Experimentally, Nb (Im-3m) has a volume of 18.07 Å³/atom (diffraction). According to DFT-PBE, Nb (Im-3m) has a V/N of 18.0 Å^3/atom.
At the rev-vdW-DF2 level, ScAlN₂ (R3̄m) (+1% biaxial strain in the (10-10) plane) shows a V/N of 10.0 Å^3/atom.
According to MACE-MPA-0 (machine-learned potential), Li2PtOsO6 (R-3) (-1% biaxial strain in the (0001) plane) has a V/N of 10.2 Å^3/atom.
Experimentally, ZrTiSe4 (P2/m) has a volume of 23.13 Å³/atom (diffraction). According to DFT-r2SCAN, ZrTiSe₄ (Pmmn) has a V/N of 26.7 Å^3/atom.
According to PBE+U, Ba₂Ni₃AgO₆ (Fmmm) has a V/N of 15.0 Å^3/atom.
At the MEAM (force field) level, Mn₂CoNi (Pmmm) (+1% biaxial strain in the (001) plane) shows a V/N of 11.7 Å^3/atom.
Experiment gives Ti (P63/mmc) a volume of 17.66 Å³/atom (diffraction). At the PET-OMat-S (machine-learned potential) level, Ti (Fm-3m) shows a V/N of 17.2 Å^3/atom.
Experiment gives BiVO4 (Pbcn) a volume of 13.44 Å³/atom (diffraction). According to DFT-PBE, BiVO₄ (P4̄m2) has a V/N of 12.4 Å^3/atom.